| formula | symmetry | method | remark | result | experiment |
|---|---|---|---|---|---|
| GdCo2Ni2B4 | P4_2mc | r²SCAN | - | highest magnetic moment on any atom 7.01 μB; volume magnetization μ_0M 0.00 T; absolute spin polarisation at the Fermi level 0.0 %; E(lowest non-FM order) − E(FM) -5 meV per magnetic atom | - |
| Sr2CoRuO6 | P-1 | r²SCAN | - | highest magnetic moment on any atom 2.80 μB; volume magnetization μ_0M 0.00 T; E(lowest non-FM order) − E(FM) -88 meV per magnetic atom | - |
| NaMnFeF8 | Imm2 | GGA-PBE | - | highest magnetic moment on any atom 3.66 μB; volume magnetization μ_0M 0.16 T; E(lowest non-FM order) − E(FM) -13 meV per magnetic atom | - |
| MgMn3Fe8O16 | R3m | r²SCAN+U | - | highest magnetic moment on any atom 3.97 μB; volume magnetization μ_0M 0.57 T; E(lowest non-FM order) − E(FM) -186 meV per magnetic atom | - |
| CoNiH2 | P4/mmm | r²SCAN | - | highest magnetic moment on any atom 1.60 μB; volume magnetization μ_0M 0.00 T; absolute spin polarisation at the Fermi level 0.0 %; E(lowest non-FM order) − E(FM) -42 meV per magnetic atom | - |
| RbBiV2O6 | P4/mmm | r²SCAN+U | - | highest magnetic moment on any atom 0.70 μB; volume magnetization μ_0M 0.00 T; E(lowest non-FM order) − E(FM) -23.5 meV per magnetic atom | - |
| Ce2NCl3 | Ibam | r²SCAN | the magnetic order is undecided | highest magnetic moment on any atom 0.94 μB; volume magnetization μ_0M 0.00 T; E(lowest non-FM order) − E(FM) 0.0 meV per magnetic atom | - |
| MnNi4Be2Bi | P4/nmm | r²SCAN+rVV10 | - | highest magnetic moment on any atom 3.48 μB; volume magnetization μ_0M 0.00 T; absolute spin polarisation at the Fermi level 0.0 %; E(lowest non-FM order) − E(FM) -265.4 meV per magnetic atom | - |
| CsNiPdF5 | Imma | r²SCAN+U | - | highest magnetic moment on any atom 1.74 μB; volume magnetization μ_0M 0.00 T; E(lowest non-FM order) − E(FM) -7 meV per magnetic atom | - |
| CrSF | Imma | GGA-PBE | - | highest magnetic moment on any atom 2.68 μB; volume magnetization μ_0M 0.70 T; absolute spin polarisation at the Fermi level 100 %; E(lowest non-FM order) − E(FM) 5 meV per magnetic atom | - |
| NaGdGeO4 | Pnma | r²SCAN+rVV10 | the magnetic order is undecided | highest magnetic moment on any atom 6.84 μB; volume magnetization μ_0M 0.00 T; E(lowest non-FM order) − E(FM) 0.0 meV per magnetic atom | saturation moment per atom 1.01 μB (polycrystal, in a saturating field, 0.4 K, saturation magnetisation in fields up to 7 T) |
| CoCl2 | Pnnm | r²SCAN+rVV10 | - | highest magnetic moment on any atom 2.56 μB; volume magnetization μ_0M 0.00 T; E(lowest non-FM order) − E(FM) -43 meV per magnetic atom | CoCl2 (R-3m): ordered moment 3 μB (for Co, neutron diffraction) |
| K2Fe2Cr3O9 | P2 | r²SCAN+U | - | highest magnetic moment on any atom 3.66 μB; volume magnetization μ_0M 0.00 T; absolute spin polarisation at the Fermi level 0.0 %; E(lowest non-FM order) − E(FM) -117 meV per magnetic atom | - |
| Cs2IrO3 | Immm | r²SCAN+rVV10 | the magnetic order is undecided | highest magnetic moment on any atom 0.56 μB; volume magnetization μ_0M 0.15 T; absolute spin polarisation at the Fermi level 55 %; E(lowest non-FM order) − E(FM) 0.0 meV per magnetic atom | - |
| MoReCl7 | P21/c | r²SCAN+U+rVV10 | - | highest magnetic moment on any atom 2.19 μB; volume magnetization μ_0M 0.32 T | - |
| B-type Gd2O3 | - | r²SCAN | the magnetic order is undecided | highest magnetic moment on any atom 6.85 μB; volume magnetization μ_0M 0.00 T; E(lowest non-FM order) − E(FM) -4 meV per magnetic atom | - |
| K2Eu2Ti3O10 | I4/mmm | r²SCAN | - | highest magnetic moment on any atom 6.16 μB; volume magnetization μ_0M 0.64 T; absolute spin polarisation at the Fermi level 100 %; E(lowest non-FM order) − E(FM) 19 meV per magnetic atom | - |
| NiFe2S2 | C2 | r²SCAN+rVV10 | - | highest magnetic moment on any atom 2.94 μB; volume magnetization μ_0M 0.00 T; absolute spin polarisation at the Fermi level 0.0 %; E(lowest non-FM order) − E(FM) -105 meV per magnetic atom | - |
| Gd2Th3O9 | P-3m1 | r²SCAN | - | highest magnetic moment on any atom 6.85 μB; volume magnetization μ_0M 0.00 T; E(lowest non-FM order) − E(FM) -1 meV per magnetic atom | - |
| CaAcV2O6 | Pmn2_1 | r²SCAN | - | highest magnetic moment on any atom 1.09 μB; volume magnetization μ_0M 0.00 T; absolute spin polarisation at the Fermi level 0.0 %; E(lowest non-FM order) − E(FM) -52 meV per magnetic atom | - |
| Li2Co2(SO4)3 | P1 | r²SCAN+U | - | highest magnetic moment on any atom 2.55 μB; volume magnetization μ_0M 0.00 T; E(lowest non-FM order) − E(FM) -1 meV per magnetic atom | - |
| La2Fe5Ni12 | R-3m | r²SCAN | - | highest magnetic moment on any atom 2.94 μB; volume magnetization μ_0M 0.93 T; absolute spin polarisation at the Fermi level 52 %; E(lowest non-FM order) − E(FM) 59 meV per magnetic atom | - |
| UNTe | P4/nmm | r²SCAN | the magnetic order is undecided | highest magnetic moment on any atom 1.13 μB; volume magnetization μ_0M 0.18 T; absolute spin polarisation at the Fermi level 98 %; E(lowest non-FM order) − E(FM) 2.6 meV per magnetic atom | - |
| RbOsCl6 | C2/c | r²SCAN+rVV10 | - | highest magnetic moment on any atom 1.61 μB; volume magnetization μ_0M 0.00 T; E(lowest non-FM order) − E(FM) -21 meV per magnetic atom | - |
| Ni(OH)2 | P-3m1 | r²SCAN+U+rVV10 | - | highest magnetic moment on any atom 1.72 μB; volume magnetization μ_0M 0.00 T; E(lowest non-FM order) − E(FM) -1 meV per magnetic atom | ordered moment 2 μB (beta, brucite type, powder, for Ni, neutron diffraction) |
| Cr3MnB2 | F222 | r²SCAN | - | highest magnetic moment on any atom 2.30 μB; volume magnetization μ_0M 0.00 T; absolute spin polarisation at the Fermi level 0.0 %; E(lowest non-FM order) − E(FM) -136 meV per magnetic atom | - |
| KVO2 | I-42d | GGA-PBE | - | highest magnetic moment on any atom 1.42 μB; volume magnetization μ_0M 0.36 T; absolute spin polarisation at the Fermi level 100 %; E(lowest non-FM order) − E(FM) 43.1 meV per magnetic atom | - |
| CoPtO3 | Fddd | r²SCAN+U | - | highest magnetic moment on any atom 2.59 μB; volume magnetization μ_0M 0.00 T; E(lowest non-FM order) − E(FM) -4 meV per magnetic atom | - |
| Sc2Cr4Ge5 | Ibam | r²SCAN | - | highest magnetic moment on any atom 2.86 μB; volume magnetization μ_0M 0.00 T; absolute spin polarisation at the Fermi level 0.0 %; E(lowest non-FM order) − E(FM) -92 meV per magnetic atom | - |
| KMnP | P4/nmm | r²SCAN+rVV10 | - | highest magnetic moment on any atom 3.88 μB; volume magnetization μ_0M 0.00 T; E(lowest non-FM order) − E(FM) -472 meV per magnetic atom | ordered moment 3.96 μB (powder, for Mn, 12 K, neutron diffraction) |
| Cu2MgO4 | C2/m | r²SCAN | - | highest magnetic moment on any atom 1.00 μB; volume magnetization μ_0M 0.00 T; E(lowest non-FM order) − E(FM) -10 meV per magnetic atom | - |
| URhPtSi2 | P4/nmm | r²SCAN | - | highest magnetic moment on any atom 2.40 μB; volume magnetization μ_0M 0.00 T; absolute spin polarisation at the Fermi level 0.0 %; E(lowest non-FM order) − E(FM) -200 meV per magnetic atom | - |